When Li2CuInAs2 in R3m (at 10 GPa) is calculated with PBE, the density of states within about 0.2 eV of the Fermi level is 0.035 states/eV per atom.
We ran PET-OMat-S (machine-learned potential) on YSc7N8 in P2/m and found that its bulk modulus is 187 GPa.
We ran PBEsol on CdZnTe2 in P3m1 (-0.75% uniaxial strain along [11-20]) and found that its lowest optical phonon at the zone centre (negative if imaginary) is 32.24 cm⁻¹.
We ran r2SCAN on BaSrTi2O6 in P4mm (remark: doubtful) and found that its mean electron effective mass is 0.65 m_e.
When Zn2SSe in Pmn21 is calculated with PBE, the theoretical band gap is 1.6 eV.
We ran PBEsol on Sr2Si in Pnma (remark: doubtful: the gap is so narrow that the bands may be inverted) and found that its hole mass (harmonic mean over directions) is 0.188 m_e.
When MnFe3Ni3Co in Pmm2 (at 6 GPa) is calculated with WC, the net magnetic moment is 1.7 μB/atom.
When CaMg2Sb2 in P-3m1 is calculated with GW (G₀W₀@PBE), the theoretical band gap is 1.5 eV.
When MnF2 (P42/mnm) is measured, the density is 3.891 g/cm³ (298 K) and a = 4.874, c = 3.311 Å (diffraction). We ran PBEsol on rutile MnF2 and found that its density is 3.942 g/cm³, its mean distance to the nearest neighbour is 2.092 Å, its lattice constant a is 4.875 Å, its lattice constant c is 3.294 Å and its mean distance from the Mn site to its 6 nearest neighbours is 2.119 Å.
When Pb2HfSnO6 in P4/mmm (at 16 GPa) is calculated with PBEsol, the volume is 13 Å³/atom.
When an isolated sheet of ZrS2 is calculated with WC, the theoretical band gap is 1.0 eV.
As measured, unstrained PbSnF4 (fluorite, Fm-3m) has a band gap of 3.5 eV (quenched to room temperature). We ran LDA on PbSnF4 in C2221 (biaxially strained by +2% in the (010) plane, cell otherwise fixed) and found that its theoretical band gap is 3.2 eV.
We ran LDA on ZrVN2 in P4/mmm (remark: doubtful) and found that its spin polarisation near the Fermi level is 19.59 % and its largest spin moment on one atom is 0.386 μB.
When 1T-MnO2 in P-3m1 is calculated with LDA, the net magnetic moment is 1.0 μB/atom.
When Ni2GeSi in P21 is calculated with MACE-MPA-0 (machine-learned potential), the bulk modulus is 157 GPa.
When Bi2FeNiO6 in R3 (+1.5% uniaxial strain along [0001]) is calculated with PBEsol, the volume is 11 Å³/atom.